ferroelectric LiNbO3 (space group R3c), started as R3c / SevenNet-l3i5 (machine-learned potential) / volume 11.1 Å³/atom [measured: volume 10.55 Å³/atom (diffraction)]
IrMn3N (space group Pm-3m) / PBEsol (remark: doubtful) / volume 10.2 Å³/atom [measured: volume 11.98 Å³/atom (diffraction)]
In2NP (space group P-3m1) / PBEsol / volume 16.4 Å³/atom
3R-MoSSe, at 4 GPa / LDA / volume 17.0 Å³/atom
Ag3In3SbSn (space group Pm), -2.4% biaxial strain in the (010) plane / PET-OMAD-S (machine-learned potential) / volume 22.4 Å³/atom
Ruddlesden-Popper barium orthostannate (space group I4/mmm), -2.4% biaxial strain in the (001) plane / PBE / volume 16.5 Å³/atom [measured: unstrained Ba2SnO4 (I4/mmm): volume 16.17 Å³/atom (diffraction)]
hcp lithium metal (space group P6_3/mmc) / PW91 / volume 20.4 Å³/atom [measured: volume 21.34 Å³/atom (78 K, diffraction)]
CaO6PbSnTi (space group F-43m) / SevenNet-0 (machine-learned potential) / volume 13.0 Å³/atom
wurtzite boron phosphide / LAK / volume 11.8 Å³/atom [measured: BP (F-43m): volume 11.77 Å³/atom (diffraction)]
m-zirconium dioxide, +1% uniaxial strain along [010] / rigid-ion Morse (force field) / volume 11.8 Å³/atom [measured: unstrained ZrO2 (P21/c): volume 11.74 Å³/atom (diffraction)]
vysotskite (palladium(II) sulfide) / MACE-MPA-0 (machine-learned potential) / volume 18.0 Å³/atom [measured: volume 17.07 Å³/atom (diffraction)]
lead hafnate (PbHfO3) (space group P4mm) / PBEsol / volume 14.0 Å³/atom [measured: PbHfO3 (Pbam): volume 14.10 Å³/atom (100 K, diffraction)]
B2CdI8 (space group P-3m1) / SevenNet-l3i5+D3(BJ) (machine-learned potential) (remark: doubtful: it relaxed to a cell whose proportions differ from the given one's by over 8%) / volume 39.0 Å³/atom
Cu2InAl3 (space group Fmm2) / MACE-MPA-0 (machine-learned potential) / volume 16.2 Å³/atom
O6Sc3Y (space group R3), +1.5% biaxial strain in the (11-20) plane / PET-OMat-S (machine-learned potential) / volume 12.8 Å³/atom
CdCr2Te4 (space group Fd-3m) / PBEsol / volume 27.0 Å³/atom